PET-OMat-S (machine-learned potential) predicts that TiAl3-type VPt<sub>3</sub> has a volume of 14.9 Å³ per atom. Experiment gives VPt3 (I4/mmm) a volume of 14.58 Å³/atom (diffraction). r²SCAN gives Fr<sub>3</sub>RbCu<sub>4</sub> (Pmmm) a volume of 40.0 Å³ per atom. r²SCAN gives Zr<sub>5</sub>IrGa<sub>2</sub> (I4/mmm) a volume of 19.2 Å³ per atom. SevenNet-0 (machine-learned potential) gives Ag3POSe3 (Cm) a volume of 23.9 Å³ per atom. GGA-PBEsol gives Rh<sub>3</sub>Ni<sub>7</sub> (C2/m) (-2% biaxial strain parallel to (100)) a volume of 11.2 Å³ per atom. HSE06+D3 gives AuCl<sub>3</sub> (P2<sub>1</sub>/c) (under an applied pressure of 1.5 GPa) a volume of 25.1 Å³ per atom. Measurements on AuCl3 (P21/c) at ambient pressure find a volume of 26.81 Å³/atom (diffraction). PET-MAD-S 1.6 (machine-learned potential) predicts that RbLiZnS<sub>2</sub> (I-4m2) has a volume of 21.7 Å³ per atom. GGA-PBEsol gives Fe<sub>2</sub>IrCo<sub>2</sub>NiGa<sub>2</sub> (P-4m2) a volume of 11.9 Å³ per atom. r²SCAN+rVV10 gives MoPb<sub>2</sub>S<sub>4</sub>Se<sub>2</sub> (P-3m1) a volume of 23.7 Å³ per atom. GGA-PBEsol gives alpha′-Ag3In (Pm-3m) a volume of 17.7 Å³ per atom. In experiments on Ag3In (Pm-3m), the volume is 17.79 Å³/atom (diffraction). DFT-LDA predicts that BaHgAsF (P4/nmm) (under an applied pressure of 1.5 GPa) has a volume of 21.2 Å³ per atom. HISS gives Fe<sub>7</sub>Pb (I4/mmm) (remark: doubtful) a volume of 14.4 Å³ per atom.